compound & symmetry & theory & volume [Å³ per atom] & observed \\
\hline
ClKO$_{2}$ & Cmcm, No. 63 & PBEsol & 17.9 & volume = 18.07 Å³/atom (293 K, diffraction) \\